Calculated properties

| Formula | Symmetry | Case | Theory | Remark | Highest spin moment of any atom [Bohr magnetons] | experiment |
|---|---|---|---|---|---|---|
| LiCoF4 | P21/c | (010) surface, 4.8 Å film | r²SCAN+rVV10 | not the ground state | 2.945 | - |
| Sr$_{3}$Fe$_{2}$O$_{5}$ | Immm, no. 71 | (010) facet, 5.7 Å film | HSE | - | 3.279 | - |
| silica (SiO$_{2}$) | C2, no. 5 | N incorporated on the O sublattice (site 4 of 5), 1 in 16 | GGA-PBE | doubtful | 0.283 | - |
| Sr$_{3}$Fe$_{2}$O$_{5}$Cl$_{2}$ | I4/mmm, no. 139 | - | HSE03 | not the ground state | 3.886 | ordered moment = 4.4 μB (for Fe, at a low temperature, by neutron diffraction, on a powder) |
| HfVO4 | Cmmm | - | AM05 | - | 1.012 | - |
| MnS | R-3m | - | GGA-PBE | - | 4.084 | MnS (α, Fm-3m): ordered moment = 5 μB (for Mn, low temperature, neutron diffraction) |
| GeSi$_{2}$N$_{4}$ | Cc, no. 9 | neutral Si-site vacancy (site 1 of 2), 28-atom cell | GGA-PBEsol | doubtful | 0.269 | - |
| MnNiAs$_{2}$O$_{6}$ | R3m, no. 160 | - | rSCAN | - | 3.015 | - |
| manganese aluminate spinel | - | - | PW91+U | - | 4.564 | ordered moment = 3.58 μB (spinel, for Mn, 4.2 K, tetrahedral site, inversion 0.042, not corrected for inversion, neutron diffraction) |
| Cs2MnHF5 | I4mm | - | r²SCAN | - | 2.884 | - |
| FeNiI$_{4}$ | - | two-dimensional structure | HSE | - | 3.550 | - |
| Ge$_{6}$Si | C2/m, no. 12 | neutral Ge-site vacancy (site 2 of 6), 42-atom cell | PBE0 | - | 0.112 | - |
| cobalt metavanadate (CoV$_{2}$O$_{6}$) | C2/m, no. 12 | - | GGA-PBEsol | - | 2.316 | ordered moment = 4.77 μB (for Co, 4 K, neutron powder diffraction) |
| Ni$_{2}$MnIn | Fm-3m, no. 225 | (110) facet, 8.6 Å film | GGA-PBE | doubtful: the result may have an error that comes from the set-up or the analysis | 3.735 | - |
| VNiSi | F-43m | (110) surface, 9.6 Å film | GGA-PBEsol | - | 0.002 | - |
| MgGeN2 | R3m | C substituting for N (next to 1 Ge), 1 in 32 | HSE | - | 0.702 | - |
| Mg$_{3}$CuCl$_{8}$ | P2/m, no. 10 | - | DFT-LDA | - | 0.501 | - |
| Mg$_{2}$Mn$_{3}$O$_{8}$ | C2/m, no. 12 | - | r²SCAN | - | 2.857 | - |
| CoNiF$_{4}$ | Cmmm, no. 65 | - | GGA-PBE | - | 2.674 | - |
| manganese ditelluride (MnTe$_{2}$) | - | (001) slab, about 8 Å thick, with Ti for the outermost Mn | GGA-PBE | - | 3.086 | - |
| VSnS$_{4}$ | P2/m, no. 10 | two-dimensional structure, 1 layer | PBE+D3(BJ) | - | 0.823 | - |
| hcp gadolinium | P6$_{3}$/mmc, no. 194 | (0001) facet, 5.8 Å film | GGA-PBE | - | 6.963 | - |
| ordered MnS$_{0.5}$Se$_{0.5}$ | R-3m, no. 166 | - | PBEsol+U | - | 4.420 | - |
| Y$_{2}$Mn$_{2}$O$_{7}$ | Fd-3m, no. 227 | - | r²SCAN+rVV10 | - | 2.571 | - |